Compound & Symmetry & System & experiment & Functional & Remark & Result \\
\hline
Al$_3$P$_2$N & No. 119 & - & - & WC & - & electron effective mass m* 0.23 m_e \\
PdCu$_7$ & No. 225 & - & - & r2SCAN & - & cell parameter a 7.258 angstrom; density 9.577 g/cm^3; mean distance to the closest neighbouring atom 2.566 angstrom \\
LuScV$_2$O$_8$ & No. 119 & - & - & HISS & - & C$_{13}$ 105.3 GPa; C$_{33}$ 347.4 GPa; C$_{44}$ 46.70 GPa; polycrystalline Poisson's ratio ν (Hill average) 0.336; longitudinal wave velocity of the polycrystalline aggregate 6.842 km/s; isotropic aggregate V$_S$ 3.399 km/s \\
Ge & - & under 3 GPa pressure & Ge (Fd-3m) at ambient pressure: volume = 22.64 Å³/atom (298 K, diffraction) & LDA & - & V/N 21.0 A^3/atom \\
Ti$_3$Ru & No. 223 & - & - & rMS-RPBEl & - & electronic density of states near the Fermi level (within about 0.2 eV) 1.414 states/eV per atom \\
HgMn$_3$STe$_3$ & No. 5 & - & - & r2SCAN & - & harmonic mean of the directional hole effective masses 0.655 m_e; isotropic shear modulus μ (Hill approximation) 13.27 GPa; isotropic Young's modulus in the Voigt–Reuss–Hill (VRH) scheme 36.01 GPa; maximum local spin moment 4.424 μ_B; polycrystalline Poisson's ratio ν (Hill average) 0.357; longitudinal wave velocity of the polycrystalline aggregate 3.311 km/s \\
TaNi & No. 129 & - & - & HSE06 & - & bulk modulus B$_0$ 229 GPa \\
KYSe$_2$ & No. 164 & - & - & HSE06 & - & calculated direct band gap 3.505 eV \\
Ba2CuZn & R3m & - & - & rVV10+SOC & - & electronic density of states near the Fermi level (within about 0.2 eV) 0.868 states/eV per atom \\
LaN$_2$ & No. 139 & - & - & HSE06 & - & V/N 14.3 A^3/atom \\
Sr$_2$ZnCuAs$_2$ & No. 187 & - & - & PET-MAD-S 1.6 (machine-learned potential) & - & ΔE$_f$ -0.88 eV atom⁻¹ \\
Zr$_2$GaP & No. 166 & - & - & PBEsol & - & ΔE$_f$ -1.00 eV atom⁻¹ \\
Ta$_2$Se$_5$ & No. 15 & - & - & PBEsol & - & ΔE$_f$ -0.52 eV atom⁻¹ \\
Co$_2$FePd$_5$ & No. 139 & - & - & r2SCAN & - & softest optical mode frequency at q = 0 (negative if unstable) 97.91 1/cm \\
CaFeRuGe2 & I-4m2 & - & - & PBEsol & - & magnetic moment per atom 0.36 μ_B/atom \\
Hg$_4$PbSe$_4$Te & No. 44 & - & - & HSEsol & - & calculated direct band gap 0.396 eV \\
CaAsH & P21/m & on the lattice of SrAsH & - & HSE06 & - & calculated direct band gap 1.605 eV \\
CoPt$_8$ & No. 139 & under 5 GPa pressure & - & LDA (VWN) & - & magnetic moment per atom 0.42 μ_B/atom \\
Ca$_2$SiGeO$_6$ & No. 225 & - & - & MS0 & - & electron effective mass m* 0.29 m_e \\
GaAlNSb & No. 31 & - & - & MACE-MPA-0 (machine-learned potential) & doubtful: it relaxed to a cell whose proportions differ from the given one's by over 8% & softest optical mode frequency at q = 0 (negative if unstable) 34.82 1/cm \\
HfAl$_5$ & No. 65 & uniaxially strained by +2% along [001] & - & HSE06 & without LO-TO splitting & highest Γ-point phonon frequency 316 1/cm \\
Co$_5$As & No. 65 & - & - & r2SCAN & doubtful: it relaxed to a cell whose proportions differ from the given one's by over 8% & ΔE$_f$ 0.07 eV atom⁻¹ \\
Co$_2$ZnGe$_2$ & No. 164 & using the Co$_2$SiGe$_2$ cell parameters & - & HSE06 & - & softest optical mode frequency at q = 0 (negative if unstable) 154.6 1/cm \\
ZrAgCd$_2$ & No. 123 & using the ZrAgIn$_2$ cell parameters & - & HSE06 & - & electronic density of states near the Fermi level (within about 0.2 eV) 0.835 states/eV per atom; mean magnitude of the group velocity on the Fermi surface 3.960 10⁵ m/s \\